DFT results

Within PBE, MnRhB2P2 (Pm) is found to have a computed energy band gap of 0.00 eV.
Within HSE06@PBE, dipotassium pentaselenide (K2Se5) (P2_12_12_1) is found to have a computed energy band gap of 1.78 eV.
Within PBE0@PBE, ordered Sb2Se1.5S1.5 (Pmn2_1) (under biaxial strain of -2.4% in the (010) plane, other dimensions fixed) (remark: doubtful: the k-points may have missed a band edge, or a crossing of bands) is found to have a computed energy band gap of 1.77 eV. When Sb2Se1.5S1.5 (alloy, Pnma) is measured, the band gap is 1.33 eV (nanostructure, optical absorption).
Within HSE06@PBE, barium tin tetrafluoride (BaSnF4) (R-3m) is found to have a computed energy band gap of 4.85 eV.